First-principles data

Crystal  Symmetry  Case  Theory  Remark  Average volume per atom [Å³/atom]  measured
Fe2W  P63/mmc  -  MACE-MPA-0 (machine-learned potential)  -  12  -
TaGeSi  P3212  -1% (11-20) biaxial strain  PBEsol  -  15  -
2H-CuGaO2  P63/mmc  -  r2SCAN  -  11  CuGaO2 (R-3m): volume 11.32 Å³/atom (diffraction)
L12 TiCo3  -  -  PBEsol  -  11  volume 11.80 Å³/atom (diffraction)
CaF2  Pnma  -  r2SCAN  -  12  CaF2 (Fm-3m): volume 13.50 Å³/atom (100 K, diffraction)
MoSSe  P-6m2  P-6m2 ordering, 35% unlike pairs  PBE+D3(BJ)  -  18  -
Si2SbAsTe5  P3m1  -  rev-vdW-DF2  -  28  -
Ga6Al2NP7  Pm  -  MACE-MPA-0+D3(BJ) (machine-learned potential)  -  19  -
Ga6N5P  Cm  -  SevenNet-0 (machine-learned potential)  -  13  -
Ti2W3  Fmmm  -  PBE  -  16  -
Ge2ZrSnO6  I4mm  at 6 GPa  r2SCAN  -  13  -
AgGaS2  P-6m2  -  LDA  -  22  AgGaS2 (I-42d): volume 21.15 Å³/atom (diffraction)
In3Cu5O4  Cm  -  MACE-MPA-0 (machine-learned potential)  -  16  -
TiMoN2  P3m1  +2.4% biaxial strain in the (0001) plane  PBE  -  10  -
zincblende BAs  -  +0.5% (001) biaxial strain  SCAN  -  14  unstrained BAs (F-43m): volume 13.63 Å³/atom (diffraction)
Li2FeCoO4  C2/m  -  PBEsol  -  8  -
W2MoReS8  Imm2  -  PBE+D3(BJ)  -  17  -
ordered In0.5Ga0.25Al0.25N  Pc  -1.6% (001) biaxial strain  PBE  -  13  -
4H-SnS2  P63mc  -  r2SCAN+rVV10  -  23  -
In2CO  R-3m  -  PBE  -  14  -
Sr2BiNbO6  P4/mmm  -  PBE  -  16  -
Mg2Hg2SSeTe2  P4mm  -  rev-vdW-DF2  -  25  -
AgAsS2  R-3  -1% biaxial strain in the (0001) plane  PBEsol  -  20  unstrained AgAsS2 (R-3): volume 21.44 Å³/atom (diffraction)
perovskite CsCdF3  -  +2% (001) biaxial strain  PBEsol  -  18  -
P2Se5  Fdd2  -  PBEsol  -  28  P2Se5 (P21/c): volume 26.97 Å³/atom (295 K, diffraction)
cubic BaZrO3  Pm-3m  +4.5% biaxial strain in the (001) plane  PBE  -  16  unstrained BaZrO3 (Pm-3m): volume 14.73 Å³/atom (diffraction)
fluorite-type NiSi2  -  -1% axial strain in the [111] direction  LDA  -  13  unstrained NiSi2 (Fm-3m): volume 13.17 Å³/atom (diffraction)
ordered Hf0.5Zr0.5O2  P-4m2  -1.5% (001) biaxial strain  PBE  -  11  -
SrCl2  Pnnm  -  SevenNet-0 (machine-learned potential)  doubtful  34  SrCl2 (Fm-3m): volume 28.30 Å³/atom (diffraction)
HfN  P63/mmc  -  MACE-MPA-0 (machine-learned potential)  -  12  HfN (Fm-3m): volume 11.53 Å³/atom (diffraction)
ordered Mg0.6Cd0.2Hg0.2S0.2Se0.8  Pm  -  MACE-MPA-0 (machine-learned potential)  -  28  -
ordered W0.5Mo0.5S1.75Se0.25  Cm  +0.5% axial strain in the [001] direction  MACE-MPA-0+D3(BJ) (machine-learned potential)  -  18  -